First-principles data

CaNi4Si2 (I4/mcm), (101) surface, 12.7 Å film
functional: DFT (r2SCAN)
work function: 3.8 eV

SrPdSb(100) surface (I4₁md), 9.0 Å film
functional: DFT (LDA)
work function: 3.7 eV

NiAgCu₂(112̄0) surface (R3m), 7.9 Å film
functional: DFT (PBEsol)
work function: 4.4 eV

SrYAu2Zn2 (P-3m1), (11-20) surface, 6.8 Å film
functional: DFT (PBEsol)
work function: 3.4 eV

Mg₄In₃Ga₂, film with its surfaces parallel to the (110) planes, about 8 Å thick (on the ordered crystal's own axes)
functional: DFT (LDA)
work function: 4.2 eV

Mn₂CoZn(110) surface (P4mm), 6.0 Å film
functional: HISS
remark: doubtful: the run may have ended in a false, metastable or unconverged electronic or spin state
work function: 4.6 eV

HfAuAg, film with its surfaces parallel to the (110) planes, about 8 Å thick, with Cd for the outermost Ag
functional: DFT (PBEsol)
work function: 4.4 eV

HfTi₂Si₂(100) surface (P4/mbm), 6.9 Å film
functional: DFT (r2SCAN)
work function: 4.0 eV

Y₆AsSb₅(010) surface (C2/m), 19.3 Å film
functional: DFT (PBEsol)
work function: 4.1 eV

perovskite SrIrO₃(100) surface, 11.2 Å film
functional: DFT (PBEsol)
remark: doubtful: the cells may differ in a second way, such as a distortion that only some of them made, so their differences needn't come from the stated change
work function: 5.0 eV
experiment: SrIrO3 (orthorhombic perovskite, Pnma): work function = 5.3 eV (film, XPS secondary electron cut-off)

AuCu2Zn, (100) film, about 8 Å thick, with Ag for the outermost Au
functional: DFT (PBEsol)
work function: 4.5 eV

Fe₂TlS₂(100) surface (I4/mmm), 3.6 Å film
functional: BEEF-vdW
work function: 4.8 eV